Simulation summary

Sr2EuTaO6 [No. 148] / DFT (r2SCAN) / volume 14.5 Å³/atom
hexagonal V<sub>2</sub>W<sub>2</sub>GeC<sub>3</sub> [P-6m2], treated as non-magnetic / DFT (r2SCAN) / volume 11.1 Å³/atom
orthorhombic NaMn<sub>2</sub>CuAs<sub>2</sub> [Pmmn] / DFT (r2SCAN) / volume 18.9 Å³/atom
cubic Pt<sub>2</sub>Al [Fm-3m] / DFT (PBE) / volume 16.5 Å³/atom
hexagonal Y<sub>2</sub>PbB<sub>2</sub> [P-6m2] / DFT (r2SCAN) / volume 18.3 Å³/atom
trigonal VNiSb<sub>2</sub> [P-3m1] / r²SCAN+rVV10 / volume 18.9 Å³/atom
tetragonal GdPaAs<sub>2</sub> [P4/mmm] / DFT (r2SCAN) / volume 24.6 Å³/atom
LiTlBaMgF6 [F-43m] / hybrid DFT (HSE06) / volume 13.6 Å³/atom
monoclinic Ag<sub>2</sub>Ni<sub>2</sub>TiO<sub>5</sub> [Pm] / r²SCAN+U / volume 11.8 Å³/atom
monoclinic Co<sub>3</sub>O<sub>4</sub> [P2/m] / r²SCAN+rVV10 / volume 9.3 Å³/atom [measured: Co3O4 (Fd-3m): volume = 9.37 Å³/atom (diffraction)]
orthorhombic Ta<sub>2</sub>VPt [Ama2] / DFT (PBE) / volume 16.4 Å³/atom
ThIrBr [P-3m1] / r²SCAN+rVV10 / volume 27.8 Å³/atom
trigonal PdTeS [P3m1] / r²SCAN+rVV10 / volume 20.4 Å³/atom
hexagonal BaGe<sub>3</sub> [P6<sub>3</sub>/mmc] / DFT (r2SCAN) / volume 26.1 Å³/atom
orthorhombic Cu<sub>7</sub>O<sub>8</sub> [Fmmm] / DFT (r2SCAN) / volume 11.1 Å³/atom
orthorhombic Ba<sub>2</sub>AuBi<sub>2</sub> [Ibam] / DFT (r2SCAN) / volume 39.0 Å³/atom